Calculated properties

NiO [Cmcm]; DFT (PBEsol); largest spin moment on one atom: 1.223 μB; vs experiment: NiO (rock salt, Fm-3m): ordered moment = 2 μB (for Ni)
HfTiO4 [P-4m2]; PBE+U; volume: 10.8 Å³ per atom
half-Heusler MnCuSb, in the MnPtSb lattice; optB86b-vdW; density of states within about 0.2 eV of the Fermi level: 0.508 states/eV per atom; mean Fermi velocity: 5.351 10⁵ m/s; spin polarisation near the Fermi level: -27.48 %; largest spin moment on one atom: 3.987 μB; vs experiment: unstrained MnCuSb (F-43m): ordered moment = 3.8 μB (single crystal, for Mn, single-crystal neutron diffraction at low temperature)
Ba2RuSnO6 [P4/mmm]; DFT (PBE) (remark: not the ground state); volume: 14.0 Å³ per atom